Within PBEsol+D3, MgCdSe2 in I-42d is found to have a computed energy band gap of 1.69 eV. In3P2As in Cm was studied in HSE, where its volume equals 26.6 Å³ per atom. Within BEEF-vdW, In2As2STe5 in R3m is found to have an E_f of -0.14 eV/atom. In experiments on TaSi2 (P6422), the volume is 14.47 Å³/atom (diffraction). tantalum disilicide in Cmcm was studied in GGA-PBEsol, where its volume equals 14.7 Å³ per atom. SbRh3 in Pm-3m was studied in HSE, where its min. optical phonon freq. at Γ (imag. as negative) equals 124.3 cm^-1. Within HSE, Mg2Mn2SiGe in Imma (remark: not the ground state) is found to have a volume of 18.4 Å³ per atom. Within r²SCAN, HfNbN2 in Pmm2 is found to have a density of states within about 0.2 eV of the Fermi energy of 0.538 states/eV per atom, an average Fermi velocity of 3.347 10⁵ m/s, a free-carrier plasma energy averaged over all directions of 4.056 eV and a (ρλ)_avg over directions of 11.61 10⁻¹⁶ Ω m². Pt3S4TeSe in Cm was studied in optB88-vdW (remark: doubtful: it includes the strain energy of another functional's geometry), where its E_f equals -0.42 eV/atom. Cu5Ga in Cmmm (+2% biaxial strain in the (001) plane) was studied in HSE, where its min. optical phonon freq. at Γ (imag. as negative) equals 114.2 cm^-1. Within GGA-PBEsol, Ca2AlNO2 in Cmc21 (remark: without LO-TO splitting) is found to have a highest Γ-point phonon frequency of 792 cm^-1. LaAlCl6 in Fm-3m was studied in LAK, where its volume equals 33.3 Å³ per atom. Within GGA-PBEsol, GaAl6P6As in R3m is found to have a min. optical phonon freq. at Γ (imag. as negative) of 46.19 cm^-1. When BaTiO3 (Amm2) is measured, the volume is 12.87 Å³/atom (diffraction). Within SCAN, orthorhombic barium titanium oxide is found to have a volume of 12.9 Å³ per atom. TiZnBi in I4/mmm was studied in HISS+SOC, where its density of states within about 0.2 eV of the Fermi energy equals 0.416 states/eV per atom. Experimentally, unstrained NaBr (NaCl structure, Fm-3m) has a band gap of 7.5 eV. rock-salt NaBr in Fm-3m (-2% uniaxial strain along [110]) was studied in GW (G0W0@PBE), where its computed E_g^dir equals 6.724 eV. MgAu2AgAl2 in P-3m1 was studied in SevenNet-l3i5 (machine-learned potential), where its G_H equals 15.84 GPa, its VRH-averaged elastic modulus E equals 45.05 GPa, its stiffness matrix element C11 equals 146.1 GPa, its stiffness matrix element C12 equals 101.2 GPa, its stiffness matrix element C13 equals 80.45 GPa and its stiffness matrix element C33 equals 95.70 GPa.